DFT results

compound  space group  system  measured  method  remark  result
TlMnAlF6  P312  neutral interstitial oxygen (O_i), periodic cell with 27 atoms  -  DD-r2SCANH  doubtful  computed largest energy gap near the Fermi level 5.599 eV; computed highest occupied to lowest unoccupied eigenvalue gap 5.599 eV; total spin moment ms of the cell 13 μ_B; maximum atom-resolved spin moment 4.696 μ_B
AgAlTe2  I-42d  Pb substituting for Ag, 1 in 8  undoped AgAlTe2 (I-42d): band gap = 2.3 eV  r²SCAN  -  computed largest energy gap near the Fermi level 1.206 eV; computed highest occupied to lowest unoccupied eigenvalue gap 0.000 eV
MgAl10O16  R3m  oxygen-site hydrogen (H_O) (site 1 of 8), 1 out of 16  -  r2SCANh  -  computed largest energy gap near the Fermi level 3.396 eV; computed highest occupied to lowest unoccupied eigenvalue gap 1.718 eV; total spin moment ms of the cell 1 μ_B; maximum atom-resolved spin moment 0.261 μ_B
tetragonal WO3  P4/nmm  tungsten-site rhodium (Rh_W), 1 out of 8  WO3 (P21/c): band gap = 2.8 eV (n-type)  r²SCAN  -  computed largest energy gap near the Fermi level 0.915 eV; computed highest occupied to lowest unoccupied eigenvalue gap 0.086 eV